Simulation summary

DFT-LDA gives stannite-type Cu$_2$CdSnTe$_4$ (remark: doubtful: it includes the strain energy of another functional's geometry) an enthalpy of formation of -0.1 eV atom⁻¹.
DFT (PBEsol) gives trigonal La$_3$As$_2$Bi [P-3m1, No. 164] an enthalpy of formation of -1.4 eV atom⁻¹.
MS2 gives beta-Pt$_2$Si (remark: doubtful: it includes the strain energy of another functional's geometry) an enthalpy of formation of -0.6 eV atom⁻¹. Measurements on Pt2Si (I4/mmm) find a formation enthalpy of -213 kJ/mol (298 K).
r2SCAN meta-GGA gives Ag2HgSnSe3S [Cm] an enthalpy of formation of -0.3 eV atom⁻¹.
MACE-MPA-0 (machine-learned potential) predicts that tetragonal CaTi$_2$Ir$_2$ [I4/mmm, No. 139] has an enthalpy of formation of -0.7 eV atom⁻¹.
HSE06 hybrid DFT predicts that triclinic NaCuHgSnSSe$_3$ [P1, No. 1] has an enthalpy of formation of -0.5 eV atom⁻¹.
DFT (PBEsol) gives orthorhombic AgHg$_2$BSe$_2$S$_2$ [Pmn2$_1$, No. 31] an enthalpy of formation of -0.2 eV atom⁻¹.
r2SCAN-L predicts that NbSnPtS6 [P3m1] (remark: doubtful: it includes the strain energy of another functional's geometry) has an enthalpy of formation of -0.7 eV atom⁻¹.
PET-MAD-S 1.6 (machine-learned potential) predicts that orthorhombic WRuCu$_2$ [Cmcm, No. 63] has an enthalpy of formation of 0.2 eV atom⁻¹.
r2SCAN meta-GGA gives monoclinic GaSb$_2$BP$_4$ [Pm, No. 6] an enthalpy of formation of -0.1 eV atom⁻¹.
DFT (PBEsol) gives orthorhombic V$_3$Ir$_5$ [Amm2, No. 38] an enthalpy of formation of -0.5 eV atom⁻¹.
r2SCAN+rVV10 gives tetragonal NiIn$_2$ [P4/mmm, No. 123] (remark: doubtful: it includes the strain energy of another functional's geometry) an enthalpy of formation of -0.1 eV atom⁻¹.
DFT-LDA predicts that trigonal LaAl$_2$Si$_2$ [P-3m1, No. 164] has an enthalpy of formation of -0.4 eV atom⁻¹.
HSE06 hybrid DFT gives hexagonal Y$_2$O$_3$ [P6$_3$/mmc, No. 194] an enthalpy of formation of -3.6 eV atom⁻¹. In the lab, Y2O3 (cubic, Ia-3) shows a formation enthalpy of -3.949 eV/atom (thermochemical tables).
DFT-LDA gives spinel CdAl$_2$O$_4$ [Fd-3m, No. 227] an enthalpy of formation of -2.7 eV atom⁻¹. Experimentally, CdAl2O4 (Fd-3m) has a formation enthalpy of -1917 kJ/mol (298 K, Kubaschewski's thermochemical tables).
HSE06 hybrid DFT gives hexagonal FePd$_5$ [P-62m, No. 189] an enthalpy of formation of -0.3 eV atom⁻¹.
BEEF-vdW gives orthorhombic SrCaAu$_2$ [Amm2, No. 38] an enthalpy of formation of -0.8 eV atom⁻¹.
DFT-LDA gives hexagonal FeIn$_2$Si [P6$_3$/mmc, No. 194] (remark: doubtful: it includes the strain energy of another functional's geometry) an enthalpy of formation of 0.1 eV atom⁻¹.
DFT-LDA gives orthorhombic Sr$_2$MgP$_2$ [Cmc2$_1$, No. 36] (remark: doubtful: it includes the strain energy of another functional's geometry) an enthalpy of formation of -1.1 eV atom⁻¹.
r2SCAN meta-GGA gives InGa2BAs4 [Cm] an enthalpy of formation of -0.2 eV atom⁻¹.
r2SCAN+D4+SOC gives tetragonal BaLu$_2$ZnSe$_5$ [I4/mcm, No. 140] (remark: doubtful: it includes the strain energy of another functional's geometry) an enthalpy of formation of -1.8 eV atom⁻¹.
HSE06 hybrid DFT gives orthorhombic PdTeSe [Pmn2$_1$, No. 31] (remark: doubtful: it includes the strain energy of another functional's geometry) an enthalpy of formation of -0.3 eV atom⁻¹.
HSE06 hybrid DFT gives CsAg2Cl3 [Immm] an enthalpy of formation of -1.1 eV atom⁻¹.
BEEF-vdW gives orthorhombic Ca$_2$Pt$_2$Cd [Immm, No. 71] an enthalpy of formation of -0.8 eV atom⁻¹.